PET-OMat-S+D3(BJ) (machine-learned potential) run on Bi3Sb3S2Te7 [No. 1] (remark: doubtful) finished: volume = 31 Å³/atom
HSE06@PBE run on SiGe2N4 [No. 11] finished: calculated band gap = 4.4 eV
PBEsol run on MgInVCl6 [P312], (11-20) surface, 9.5 Å film finished: net moment = 0.2 μB/atom
HSE06+D3(BJ) run on Bi4Sb2Se3Te6 [P3m1], neutral Bi-on-Sb antisite (next to 3 Se and 3 Te), 60-atom cell, from the pure elements (remark: doubtful: it includes the strain energy of another functional's geometry) finished: defect formation energy = -0.5 eV
r2SCAN run on KTaO3 [No. 221], germanium substitutional on tantalum, 1 in 7 finished: lattice constant a = 3.970 Å, mean distance from the doped site to its 6 nearest neighbours = 1.930 Å, change in volume per atom = -1.956 %
optPBE-vdW run on LuHCl [No. 166] finished: volume = 18 Å³/atom
HSE06 run on Ca2GaBi4 [I4/mmm], neutral Bi-on-Ca antisite, 28-atom cell, from the pure elements (remark: doubtful: it includes the strain energy of another functional's geometry) finished: defect formation energy = 2.6 eV
HSE06 run on SrPtZn [No. 62], (010) facet, 8.9 Å film finished: calculated band gap = 0.0 eV
BLYP run on HfTiSb [No. 129], neutral hafnium monovacancy, 24-atom cell, from the pure elements (remark: doubtful: it includes the strain energy of another functional's geometry) finished: defect formation energy = 0.7 eV
PBEsol+SOC run on Fe3Ni [No. 166] finished: net moment = 2.1 μB/atom
PBEsol run on Ca4InSb [No. 123], (101) facet, 4.3 Å film finished: electron affinity = 2.3 eV
PBEsol run on MgIn2 [No. 15], (001) facet, 6.9 Å film (remark: doubtful) finished: work function = 4.0 eV
HSE12s run on ZrTi6N7 [No. 139], chlorine substitutional on nitrogen (site 1 of 4), 7.14% Cl finished: density of states within about 0.4 eV of the Fermi level = 0.312 states/eV per atom
HSE06 run on WCrMn4 [No. 216], neutral chromium-on-tungsten antisite defect, 24-atom cell finished: density of states within about 0.4 eV of the Fermi level = 0.912 states/eV per atom
PET-OMat-S (machine-learned potential) run on Ba5Al5P [No. 187], neutral barium monovacancy (9-fold site), 44-atom cell, from the pure elements finished: defect formation energy = 0.6 eV
HSE12 run on CaRuO3 [No. 167] (remark: doubtful) finished: net moment = 0.4 μB/atom
r²SCAN-L run on B2 PdIn finished: density of states within about 0.4 eV of the Fermi level = 0.340 states/eV per atom
HSE06 run on Ca3HfZr2N6 [C2/m], (100) surface, 7.0 Å film finished: surface energy = 1.0 J/m2
r2SCAN run on RbPb2Br5 [No. 140] finished: calculated widest gap near the Fermi level = 3.406 eV, calculated gap between filled and empty levels = 3.406 eV; vs experiment: optical gap 3.47 eV (polarized optical absorption edge)
rev-vdW-DF2 run on Mo4Te5S3 [No. 8] finished: hole mass (harmonic mean over directions) = 2.046 m_e, energy of mixing from MoS2 and MoTe2 in the R3m structure = 25.78 meV/atom
r2SCAN run on LaYO3 [Imma], Lu substituting for La, 1 in 6 finished: lattice constant a = 5.995 Å, lattice constant b = 8.674 Å, lattice constant c = 5.879 Å, mean distance from the doped site to its 5 nearest neighbours = 2.262 Å, change in volume per atom = -1.128 %
r2SCAN run on PdZnF6 [No. 148], (11-20) facet, 12.5 Å film finished: surface energy = 0.8 J/m2
PBEsol run on Ag4SbSe4 [No. 12] finished: energy of formation = -0.1 eV/atom
PBEsol run on HfTi4C2N3 [No. 12], (001) facet, 19.3 Å film finished: density of states within about 0.2 eV of the Fermi level = 0.324 states/eV per atom
r2SCAN run on SnSi3C2Ge2 [No. 42] (remark: doubtful) finished: density of states within about 0.4 eV of the Fermi level = 0.216 states/eV per atom
r2SCAN run on SrY2Te4 [No. 63], (110) facet, 8.3 Å film finished: surface energy = 0.5 J/m2
r2SCAN run on Ta2MnCuPt12 [No. 139] finished: net moment = 0.3 μB/atom
r2SCAN run on D03-ordered Fe3Al, germanium substitutional on aluminum, 1 in 8 (remark: doubtful) finished: net spin moment of the cell = 59.04 μB
r2SCAN run on LaPtGa2, (001) film, about 9 Å thick (on the ordered crystal's own axes), with Al for the outermost Ga finished: density of states within about 0.2 eV of the Fermi level = 0.871 states/eV per atom
SevenNet-l3i5 (machine-learned potential) run on Ba3Zr2TaO9 [No. 164], fluorine substitutional on oxygen (next to 2 Zr), 1 in 18 finished: substitution energy = 0.9 eV
HSE06 run on Ba3La4O9 [R3] finished: calculated band gap = 4.4 eV
PBEsol run on Co8Ni [No. 139], neutral interstitial carbon atom, 27-atom cell, Ni-rich finished: defect formation energy = 0.3 eV